Task: estimate the r2SCAN meta-GGA result for CaGaGeH [P3m1].
Answer: atomic volume 17.6 Å3/atom
Measurements on it find a volume of 17.90 Å³/atom (diffraction).

Task: estimate the DFT (PBE) result for BiMnO3 [R3m] (-3% biaxial strain in the (11-20) plane).
Answer: unit cell dimension c 6.928 angstrom, theoretical density 8.293 g cm⁻³, average nearest-neighbor distance 2.007 angstrom, shortest O–X distance (X in the first shell) 1.923 angstrom, maximum distance from O to its first-shell neighbors 2.259 angstrom and ε⊥ (normal to the (11-20) plane) 2.309 %
Experimentally, unstrained BiMnO3 (perovskite) has a density of 8.43 g/cm³ (from unit-cell volume).

Task: estimate the DFT (PBE) result for tetragonal Al2LaLuO6 [I-42m].
Answer: lattice constant a 5.306 angstrom, unit cell dimension c 7.578 angstrom, theoretical density 7.221 g cm⁻³, average nearest-neighbor distance 2.007 angstrom, shortest O–X distance (X in the first shell) 1.895 angstrom and maximum distance from O to its first-shell neighbors 1.924 angstrom

Q: What does DFT (PBEsol) give for SnSi11 [C222] (at 3 GPa)?
A: The calculated bandgap is 0.00 eV.